First-principles data

Within PET-OMat-S (machine-learned potential), ZnPbSSe (No. 123) is found to have a V/N of 23.8 Å3/atom.

MgCaNH (No. 119) was studied in PET-OMat-S (machine-learned potential), where its V/N equals 13.5 Å3/atom.

NaNbO3 (R3m) was studied in DFT (r2SCAN), where its V/N equals 12.4 Å3/atom. Experiment gives NaNbO3 (Pbcm) a volume of 11.89 Å³/atom (diffraction).

Within WC, CuLi4AsF3 (No. 191) (at a pressure of 4.5 GPa) is found to have a V/N of 11.4 Å3/atom.

Within DFT (PBEsol), Al6RhIr (No. 187) is found to have a V/N of 14.2 Å3/atom.

ordered Sn0.5Si0.5O2 (No. 216) was studied in DFT (r2SCAN), where its V/N equals 22.2 Å3/atom.

ordered PtSi0.5Ge0.5 (No. 26) was studied in SevenNet-0 (machine-learned potential), where its V/N equals 16.4 Å3/atom.

FeErB4 (No. 55) was studied in DFT (PBE), where its V/N equals 9.3 Å3/atom.

Co2LaBaO6 (No. 123) (biaxially strained by +1% in the (001) plane) was studied in DFT (PBEsol), where its V/N equals 11.3 Å3/atom.

Within PET-OMAD-S (machine-learned potential), YAl2 (yttrium dialuminide) (No. 227) (biaxially strained by +0.5% in the (001) plane) is found to have a V/N of 19.9 Å3/atom.

NaZnHCl2 (Pmmm) (at 15 GPa) was studied in DFT (PBEsol), where its V/N equals 13.6 Å3/atom.

Ga3AlAs4 (R3m) (+3% uniaxial strain along [1-100]) was studied in PET-OMat-S (machine-learned potential), where its V/N equals 24.1 Å3/atom.

Within PET-OMat-S (machine-learned potential), ZrCu (No. 8) is found to have a V/N of 17.5 Å3/atom.

Within GFN1-xTB (tight binding), diamond (carbon) (biaxially strained by +3% in the (001) plane) is found to have a V/N of 5.8 Å3/atom. Experimentally, unstrained C (Fd-3m) has a volume of 5.67 Å³/atom (303 K, diffraction).

Within GFN1-xTB (tight binding), ordered PbSe0.875Te0.125 (No. 12) (biaxially strained by -1% in the (100) plane) is found to have a V/N of 26.3 Å3/atom.

InS (indium monosulfide) (No. 160) was studied in PBE+D3(BJ), where its V/N equals 26.2 Å3/atom. In experiments on InS (Pnnm), the volume is 23.29 Å³/atom (diffraction).

Within PET-OMat-S+D3(BJ) (machine-learned potential), In4CdAs4S (R3m) is found to have a V/N of 28.0 Å3/atom.

ordered Ge0.25Si0.75O2 (No. 10) was studied in rigid-ion Morse (force field), where its V/N equals 8.6 Å3/atom.

Within PET-OMAD-S (machine-learned potential), WNb (No. 65) is found to have a V/N of 16.5 Å3/atom.

rutile-type zirconia was studied in DFT (PBE), where its V/N equals 13.0 Å3/atom. In the lab, ZrO2 (P21/c) shows a volume of 11.74 Å³/atom (diffraction).

PbCd3S3Se (No. 156) was studied in DFT (PBE), where its V/N equals 29.4 Å3/atom.

Ge3SiO8 (R-3) (-2.4% biaxial strain in the (0001) plane) was studied in SevenNet-l3i5 (machine-learned potential), where its V/N equals 8.3 Å3/atom.

Within DFT (PBEsol), Al2InAs3 (No. 21) is found to have a V/N of 24.5 Å3/atom.

Within rigid-ion Morse (force field), TiZn2GeO6 (No. 146) is found to have a V/N of 9.8 Å3/atom.